Computed values

rVV10 predicts that COSe (R3m) (on the lattice of COS) has a B_0 of 17 GPa.

PBEsol gives ScAgSe2 (P-3m1) (+1.5% biaxial strain in the (10-10) plane) a hole effective mass m_h* harmonically averaged over directions of 0.239 mₑ, a strain energy of 3.161 meV/atom and a mean biaxial stress (tension positive) of 1.692 GPa.

r2SCAN predicts that H4MnSb3NS6 (R3) has a formation energy of -0.4 eV/atom.

MACE-MPA-0 (machine-learned potential) predicts that Zn3BeN2O (P4/mmm) has a G_H of 39.39 GPa, a polycrystalline Young's modulus (Hill) of 108.6 GPa, a C11 of 265.8 GPa, a C12 of 69.49 GPa, a C13 of 106.0 GPa and a C33 of 239.6 GPa.

PBEsol predicts that Au3Ag4 (Immm) (+0.75% uniaxial strain along [100]) has a V/N of 17 Å³ per atom.

PET-OMAD-S (machine-learned potential) predicts that Ti3TaC2N2 (R-3m) (+1.5% biaxial strain in the (10-10) plane) has a strain energy of 6.864 meV/atom and a mean biaxial stress (tension positive) of 7.337 GPa.

LDA predicts that Ni2AuAgSn4 (P2/m) has a density of states N(E) averaged over approximately E_F ± 0.2 eV of 0.422 states/eV per atom.

r2SCAN predicts that Pd5Al3 (Cmmm) has a V/N of 14 Å³ per atom.

PBEsol predicts that CaLaAu2Pb2 (P-3m1) (remark: without LO-TO splitting) has a maximum zone-center phonon frequency (no LO-TO splitting) of 190 cm^-1.

PBEsol gives Li2BrI (P4/mmm) (remark: without LO-TO splitting) a maximum zone-center phonon frequency (no LO-TO splitting) of 274 cm^-1.

PBEsol predicts that Mg4Mn3S6Se (R3m) has a largest local magnetic moment (spin contribution) of 4.324 Bohr magnetons.

r²SCAN+D3(BJ) predicts that TiSn3S8 (P3m1) has a V/N of 22 Å³ per atom.

PBEsol predicts that Sc4SbS2 (Cmcm) has a B_0 of 94 GPa.

HSE06 predicts that Zr2AgNi3In2 (P-4m2) (-1.5% uniaxial strain along [001]) has a calculated E_gap of 0.0 eV.

PBEsol predicts that Hg2TlAlCl4 (Cm) has a lowest zone-centre optic mode frequency (negative when imaginary) of 11.27 cm^-1, a relative permittivity ε_r (electronic contribution, averaged over directions) of 5.599 and a direction-averaged n(0) of 2.366.

PBEsol predicts that VSnS3Se (Ima2) has a B_0 of 37 GPa.

r2SCAN predicts that Ca4Hf3O10 (I4/mmm) (on the lattice of Sr4Hf3O10) has an electron band mass of 0.56 mₑ.

LDA gives CoGaGe (P4/nmm) a density of states N(E) averaged over approximately E_F ± 0.2 eV of 0.616 states/eV per atom and a near-E_F spin polarization of 6.02 %.

LDA predicts that L10 CoPt (+1.5% biaxial strain in the (001) plane) has a mean biaxial stress (tension positive) of 5.585 GPa.

Experiment gives Li3VO4 (Pmn21) a volume of 10.65 Å³/atom (diffraction). PBEsol gives Li3VO4 (C2/m) a V/N of 8 Å³ per atom.

MS0 predicts that In3GaAl2Sb6 (C222) (remark: doubtful: it includes the strain energy of another functional's geometry) has a formation energy of -0.2 eV/atom.

r2SCAN gives Cu4ZrSnS6 (Cm) a V/N of 20 Å³ per atom.

PET-OMat-S (machine-learned potential) predicts that ZrHfCu (P4/mmm) (remark: without LO-TO splitting) has a maximum zone-center phonon frequency (no LO-TO splitting) of 193 cm^-1.

PBEsol+DMFT predicts that CrGaB2O6 (R-3) (+2.25% uniaxial strain along [0001], other dimensions held) has a largest long-lived d-shell local moment in the paramagnetic state of 2.971 Bohr magnetons and a maximum instantaneous local moment of a d shell of 3.098 Bohr magnetons.

PET-MAD-S 1.6 (machine-learned potential) predicts that CsNaCd2Sb2 (P-3m1) (+1.5% uniaxial strain along [1-100]) has a strain energy of 1.135 meV/atom and a uniaxial stress (+ tensile, − compressive) of 0.687 GPa.

BEEF-vdW predicts that Ta2OsIr2NiZn2 (C2) (remark: doubtful: it includes the strain energy of another functional's geometry) has a ΔE vs. P-4m2 order of 8.713 meV/atom.

BEEF-vdW predicts that Ba6Ni5O15 (R32) has a V/N of 15 Å³ per atom.

PET-OMAD-S (machine-learned potential) predicts that Ti3Al7 (C2/m) (-3.6% biaxial strain in the (001) plane) has a strain energy of 30.82 meV/atom and a mean biaxial stress (tension positive) of -9.483 GPa.

r2SCAN gives Ga2BN3 (Imm2) (at 5 GPa) (remark: without LO-TO splitting) a maximum zone-center phonon frequency (no LO-TO splitting) of 926 cm^-1.

MACE-MPA-0 (machine-learned potential) predicts that LiTaSe3 (R3c) has a V/N of 22 Å³ per atom.

HISS gives RbKMoCl4Br2 (C2) (+1.2% uniaxial strain along [001]) a largest local magnetic moment (spin contribution) of 1.569 Bohr magnetons.

r²SCAN+rVV10 gives SbPbF7 (P-1) a hole effective mass m_h* harmonically averaged over directions of 3.043 mₑ.